compound; symmetry; case; method; remark; result; observed
Pt3Fe4; R3; -; PET-OMat-S (machine-learned potential); -; compression modulus 167 GPa; -
rhombohedral Cr3MnSe8; R-3m, No. 166; -; r2SCAN+rVV10; -; volume per atom 21.0 Å3/atom; -
monoclinic Ba2SnO2Te2; P2_1/m, No. 11; -; HSEsol; -; calculated bandgap energy 2.07 eV; -
rhombohedral bismuth manganite; R3m, No. 160; -; DFT (PBEsol); -; net magnetization 0.80 μB/atom; BiMnO3 (monoclinic distorted perovskite, C2/c): saturation moment per atom = 0.72 μB (ceramic, 5 K, magnetometry)
orthorhombic Sn5S3Te2; Immm, No. 71; -; DFT (PBEsol); without LO-TO splitting; top zone-centre optical mode 204 1/cm; -
monoclinic Pb5SnS5Se; Pm, No. 6; [100] axis strained uniaxially by +2%; DFT-LDA; -; calculated minimum vertical band gap 0.433 eV; -
monoclinic In2PbCl2Br2; C2/m, No. 12; biaxial ε_∥ = +1.2%, (001) plane; rVV10; -; electron effective mass 0.48 m_e; -
triclinic Sn2Te3; P1, No. 1; biaxial ε_∥ = +0.5%, (001) plane; hybrid DFT (HSE06); -; calculated bandgap energy 0.65 eV; -
monoclinic La3Al4Ge2; C2/m, No. 12; -; MACE-MPA-0 (machine-learned potential); -; volume per atom 24.2 Å3/atom; -
InGa3S4; R3m; at 8 GPa; PET-OMAD-S+D3(BJ) (machine-learned potential); -; volume per atom 18.7 Å3/atom; -
ScSbSe3; P21/m; -; LAK; -; harmonic average of the effective mass of holes over crystal directions 0.621 m_e; -
monoclinic LiZnInSe3; Cm, No. 8; -; MACE-MPA-0+D3(BJ) (machine-learned potential); -; "G_VRH 18.45 GPa; E_VRH 48.72 GPa; Poisson's ratio from the Hill-averaged bulk and shear moduli 0.320; polycrystalline longitudinal elastic wave velocity v_l 3.819 km/s; polycrystalline shear wave velocity 1.965 km/s; Debye temperature from elastic constants 225.4 K"; -
RbPrSe2; R-3m; at 1 GPa; DFT (PBEsol); -; "average v_F 0.434 10⁵ m/s; spin polarization near the Fermi level 100 %; maximum local spin moment 1.929 μ_B"; -
tetragonal RbNa2MnO4; I-4, No. 82; -; hybrid DFT (HSE06); -; volume per atom 17.1 Å3/atom; -
Y3TiO; Pm-3m; -; DFT (r2SCAN); -; compression modulus 73 GPa; -
monoclinic C10H6O6; C2/c, No. 15; at a pressure of 1.5 GPa; r2SCAN+D3(BJ); -; "length of lattice vector a 12.52 Å; volumetric mass density 1.856 g/cm^3; average nearest-neighbor distance ⟨d_NN⟩ 1.172 Å; distance from H to its farthest first-shell neighbor 1.076 Å"; C10H6O6 (C2/c): a = 13.226, b = 6.747, c = 10.358 Å (296 K, X-ray diffraction, on the paper's own axes)